Computed values

We ran r2SCAN meta-GGA on Zr11HfSi6 in Fmm2, no. 42 and found that its atomic volume is 19 Å³ per atom.
We ran the study of a defect (r²SCAN, against HSE06's band edges, with one trapped carrier's self-interaction removed) on Zr_Ta in λ-Ta2O5 in Pbam, no. 55 and found that its impurity formation energy for a Fermi level at the center of the band gap is 0.35 eV.
When PtLa6I10 in P-1, no. 2 is calculated with HSE06 hybrid DFT, the calculated direct gap Eg^dir is 0.67 eV.
When Sr2Cs2Te3 in R-3m, no. 166 is calculated with vdW-DF-cx, the calculated band gap is 1.8 eV.
We ran r2SCAN meta-GGA on a (11-20) slab of K3Cs3Ge4O in P63mc, no. 186 and found that its CH4 adsorption energy ΔE_ads in the molecular state from r2SCAN is -0.13 eV.
We ran PBE0 on Zr4Sr23GeO32 in Cm, no. 8 and found that its magnetization M is 0.0 Bohr magnetons per atom.
When Ba3Sc2O5Cl2 in I4/mmm is calculated with HSE06 hybrid DFT, the formation energy is -3.2 eV per atom.
We ran HSE06 hybrid DFT on MgCa3Se4 in Pm-3m, no. 221 and found that its calculated direct gap Eg^dir is 2.04 eV and its calculated fundamental gap including spin–orbit effects is 1.89 eV.
When Mg2Ca6Sb2Te5 in R-3m, no. 166 is calculated with HSE06 hybrid DFT, the calculated direct gap Eg^dir is 2.62 eV and the calculated fundamental gap including spin–orbit effects is 1.52 eV.
When VCa16Cs15I16Br32 in Cm, no. 8 is calculated with r²SCAN0, the formation energy is -2.2 eV per atom.
We ran r2SCAN meta-GGA on LaBaNaSiO5 in Ima2, no. 46 and found that its density is 5.18 g/cc, its energy above the lowest-energy combination of other phases is 36 meV atom⁻¹ and its crystal binding energy relative to isolated atoms is 6.00 eV per atom.
When InMg13Te7Se7 in R3, no. 146 is calculated with HSEsol, the calculated fundamental gap including spin–orbit effects is 0.93 eV, the density is 3.76 g/cc and the energy above the lowest-energy combination of other phases is 76 meV atom⁻¹.
We ran r2SCAN meta-GGA on Re2MoC in P3m1, no. 156 and found that its atomic volume is 13 Å³ per atom.
When Sb2O3 in R-3c, no. 167 is calculated with r2SCAN meta-GGA, the density is 6.12 g/cc and the crystal binding energy relative to isolated atoms is 3.93 eV per atom. As measured, Sb2O3 (phase not stated) has a density of 5.5 g/cm³ (specific gravity, commercial pigment or extender grade) and a cohesive energy of 4.14 eV per atom (heats of formation).
When RaSc2Os in R-3m is calculated with r2SCAN meta-GGA, the formation energy is 0.1 eV per atom.
When NiBa2Ge2 in Cmmm, no. 65 is calculated with r2SCAN meta-GGA, the magnetization M is 0.0 Bohr magnetons per atom.
We ran r²SCAN+rVV10 on a (230) slab of Al2BaTe4 in P2/m, no. 10 and found that its surface energy per unit area is 0.5 J/m².
When WTi4Ge5Sb5 in P4/nmm, no. 129 is calculated with r2SCAN meta-GGA, the density is 8.00 g/cc, the energy above the lowest-energy combination of other phases is 55 meV atom⁻¹, the crystal binding energy relative to isolated atoms is 4.23 eV per atom and the density of states at the Fermi level is 0.30 per eV per atom.
When InBiF8 in C2/c, no. 15 is calculated with HSE06+D3, the atomic volume is 17 Å³ per atom.
When HfAuAgTl2Te4 in Pccm, no. 49 is calculated with r2SCAN meta-GGA, the formation energy is -0.5 eV per atom.
When PdLa4O7 in C2/m, no. 12 is calculated with HSE06 hybrid DFT, the atomic volume is 15 Å³ per atom. Experimentally, it has a volume of 15.51 Å³/atom (diffraction).
When ABW-type FeCsSiO4 is calculated with r²SCAN+U, the density is 3.83 g/cc and the energy above the lowest-energy combination of other phases is -30 meV atom⁻¹.
We ran r²SCAN+U on CoBiO4 in P2/c, no. 13 and found that its magnetization M is 0.0 Bohr magnetons per atom.
We ran r²SCAN+rVV10 on BiNaTeS in P4/nmm, no. 129 and found that its calculated band gap is 0.9 eV.